Formula & Symmetry & System & Functional & Remark & Result & experimental value \\
\hline
Ta4C5 & I4/m & - & SevenNet-l3i5 (machine-learned potential) & - & shear modulus (Hill average) 153.7 GPa; Young's modulus (Hill average) 386.6 GPa; elastic constant C11 486.0 GPa; elastic constant C12 131.1 GPa; elastic constant C13 145.5 GPa; elastic constant C33 586.3 GPa & - \\
AuNi$_{4}$Er & F-43m, #216 & - & PBEsol & - & density of states within about 0.2 eV of the Fermi level 2.100 states/eV per atom; spin polarisation near the Fermi level -62.20 %; largest spin moment on one atom 2.664 μB & - \\
indium(III) phosphide & - & +0.8% uniaxial strain along [001] & PBEsol & - & lowest optical phonon at the zone centre (negative if imaginary) 294.9 cm⁻¹ & - \\
Li2SbNbO6 & P4/mmm & - & MACE-MPA-0 (machine-learned potential) & - & energy of formation -2.04 eV per atom & - \\
LiGaSTe & R3m & - & HSE06@PBE & - & calculated smallest direct gap 2.401 eV & - \\
InYN$_{2}$ & P4/mmm, #123 & - & LAK & - & volume 14.1 Å³ per atom & - \\
Ga$_{2}$NiTa & I4/mmm, #139 & - & PBE & - & density of states within about 0.2 eV of the Fermi level 1.152 states/eV per atom; mean Fermi velocity 2.273 10⁵ m/s & - \\
2H-elemental silicon & - & +1% uniaxial strain along [1-100] & modified Tersoff (force field) & - & lowest optical phonon at the zone centre (negative if imaginary) 188.9 cm⁻¹ & - \\
cubic SrTiO3 & Pm-3m & - & GW (G₀W₀@PBE) & - & calculated smallest direct gap 3.752 eV & smallest direct gap 3.75 eV (cubic perovskite) \\
indium sulphide & - & 2D sheet & LDA & - & electron affinity 6.00 eV & - \\
NbVC$_{2}$ & P-6m2, #187 & at 5 GPa & WC & - & density of states within about 0.2 eV of the Fermi level 0.819 states/eV per atom; mean Fermi velocity 2.861 10⁵ m/s; spin polarisation near the Fermi level 0.88 %; largest spin moment on one atom 0.397 μB & - \\
W$_{4}$TaC$_{5}$ & P-6m2, #187 & +3% biaxial strain in the (0001) plane & PBE & - & density of states within about 0.2 eV of the Fermi level 0.272 states/eV per atom & - \\
SnSiO$_{4}$ & C2, #5 & - & PBE & - & hole mass (harmonic mean over directions) 2.008 m_e & - \\
AlB2P2As & P3m1 & +1% biaxial strain in the (10-10) plane & MACE-MPA-0 (machine-learned potential) & - & volume 14.7 Å³ per atom & - \\
Fe2Co3Ni3 & P4mm & -0.75% uniaxial strain along [110] & PET-OMat-S (machine-learned potential) & - & volume 11.0 Å³ per atom & - \\
WTa & R-3m, #166 & - & PW91 & - & calculated band gap 0.00 eV & - \\
Zr$_{3}$NbO$_{8}$ & R-3m, #166 & - & SevenNet-0 (machine-learned potential) & - & volume 11.2 Å³ per atom & - \\
cubic double perovskite TaBiBa$_{2}$O$_{6}$ & - & - & HSE06@PBE & - & calculated smallest direct gap 3.874 eV & TaBiBa2O6 (R-3): band gap 3.2 eV (film, 40 nm, optical absorption) \\
octalithium plumbate & R-3, #148 & +1.6% uniaxial strain along [0001] & PBEsol & doubtful & hole mass (harmonic mean over directions) 1.511 m_e & - \\
ScGe$_{2}$NbO$_{8}$ & I-4, #82 & +2% uniaxial strain along [001], other dimensions held & PBE & doubtful & hole mass (harmonic mean over directions) 1.552 m_e & - \\
TaNbTi$_{2}$Si$_{4}$ & Pmmm, #47 & -0.8% biaxial strain in the (010) plane & PBE & - & volume 15.2 Å³ per atom & - \\
AlPSe$_{2}$Te$_{2}$ & - & 2D sheet & HSEsol & doubtful: this k-mesh is coarse for a metal & work function 5.37 eV & - \\
Ba2ZrTiO6 & P4mm & -2% biaxial strain in the (110) plane & PET-OMAD-S (machine-learned potential) & - & energy relative to the unstrained cell 10.15 meV/atom; mean in-plane stress, positive in tension -6.201 GPa & - \\
CaTiO3 & Cmcm & - & r2SCAN & - & lattice constant a 7.615 Å; lattice constant b 7.691 Å; lattice constant c 7.683 Å; density 4.013 g/cm³; mean distance to the nearest neighbour 2.044 Å; shortest distance from Ti to another atom 1.951 Å & CaTiO3 (Pnma): density 4 g/cm³ \\